[r2SCAN+rVV10] rhombohedral KF₃ (space group R3̄m): bulk modulus = 34 GPa
[r2SCAN meta-GGA] orthorhombic BeAl₂C₂ (space group Pnma): bulk modulus = 175 GPa
[DFT (PBE)] orthorhombic ZrTaIr₂ (space group Cmcm): bulk modulus = 213 GPa
[r2SCAN meta-GGA] NaAuH2 (space group R-3m): bulk modulus = 23 GPa
[r2SCAN+rVV10] Pb2ThO4 (space group I4/mmm): bulk modulus = 53 GPa
[r2SCAN meta-GGA] rhombohedral Ba₂Ir₃B₂ (space group R3̄m), without spin polarization: bulk modulus = 134 GPa
[r2SCAN meta-GGA] rhombohedral NiPd₃ (space group R3̄m): bulk modulus = 182 GPa
[r2SCAN+rVV10] Rb2Pt3Te4 (space group Fddd): bulk modulus = 24 GPa
[r2SCAN meta-GGA] hexagonal EuCu₅ (space group P6/mmm): bulk modulus = 102 GPa
[r2SCAN meta-GGA] MoCoP (space group P-62m): bulk modulus = 268 GPa
[r2SCAN meta-GGA] AlB2-type UB₂, without spin polarization: bulk modulus = 214 GPa; vs observed: UB2 (P6/mmm): bulk modulus = 216 GPa
[r2SCAN meta-GGA] hexagonal CaAgBi (space group P6₃/mmc): bulk modulus = 44 GPa
[r2SCAN+rVV10] orthorhombic BaHgSe₂ (space group Pmc2₁): bulk modulus = 37 GPa
[r2SCAN meta-GGA] orthorhombic Ni₂B (space group Fddd): bulk modulus = 278 GPa; vs observed: Ni2B (I4/mcm): bulk modulus = 236.8 GPa (powder, high-pressure X-ray diffraction)
[r2SCAN meta-GGA] tetragonal ErNi₄P₂ (space group P4₂/mnm): bulk modulus = 187 GPa
[r2SCAN meta-GGA] MnRhSi (space group Pnma): bulk modulus = 156 GPa
[r2SCAN meta-GGA] triclinic PbZr₃O₈ (space group P1): bulk modulus = 141 GPa
[r2SCAN meta-GGA] orthorhombic LaAgAu (space group Pnma): bulk modulus = 77 GPa
[r2SCAN+rVV10] tetragonal rutile SnO₂: bulk modulus = 213 GPa; vs observed: bulk modulus = 200 GPa (cassiterite, isothermal)
[r2SCAN+rVV10] KBeP (space group C2/m): bulk modulus = 32 GPa
[DFT (PBE)] tetragonal Ti₃TaAl₄ (space group I4/mmm): bulk modulus = 126 GPa
[DFT (PBE)] trigonal MgB₂H₂ (space group P3̄m1): bulk modulus = 124 GPa
[r2SCAN meta-GGA] RbCd3InO5 (space group P2/m): bulk modulus = 120 GPa
[r2SCAN meta-GGA] orthorhombic Ca₂Rh₂CuSi₃ (space group Amm2): bulk modulus = 113 GPa
[r2SCAN+U] rhombohedral CrF₃ (space group R3̄c): bulk modulus = 44 GPa; vs observed: bulk modulus = 29.2 GPa (high-pressure neutron powder diffraction)
[DFT (PBE)] ScCrC2 (space group P63/mmc): bulk modulus = 211 GPa
[r2SCAN meta-GGA] hexagonal CaFeOS (space group P6₃mc): bulk modulus = 77 GPa
[r2SCAN meta-GGA] orthorhombic NaB₃CN₂ (space group Amm2): bulk modulus = 110 GPa
[DFT (PBE)] rhombohedral Ti₃Ta₄Ru₇ (space group R3̄m): bulk modulus = 237 GPa
[r2SCAN+rVV10] monoclinic Li₂Ti₂WOF₁₄ (space group C2): bulk modulus = 24 GPa
[r2SCAN+rVV10] rhombohedral Rb₂Zr(BO₃)₂ (space group R3̄m): bulk modulus = 79 GPa
[r2SCAN meta-GGA] rhombohedral HfTaGaC (space group R3m): bulk modulus = 176 GPa